Simulation summary

We ran PBEsol on Al₄ScLuO₈ (C2/m, no. 12) and found that its volume is 10.9 Å³ per atom.
We ran WC on rhombohedral lanthanum orthoferrite (R3̄c, no. 167) (spins ferromagnetic) and found that its density of states within about 0.2 eV of the Fermi level is 0.528 states/eV per atom, its spin polarisation near the Fermi level is -44.06 % and its largest spin moment on one atom is 3.094 μB. In experiments on LaFeO3 (Pnma), the ordered moment is 4.4 μB (for Fe, at 110 K, by neutron diffraction, on a polycrystal).
We ran PBE on Zn₄CuMgO₆ (P3m1, no. 156) (+3% biaxial strain in the (0001) plane, other dimensions held) (remark: doubtful) and found that its magnetic moment is 0.05 μB per atom.
We ran mBJ on CaPbSn2O6 (Pmm2) (on the lattice of CaPbZr2O6) and found that its calculated smallest direct gap is 2.877 eV.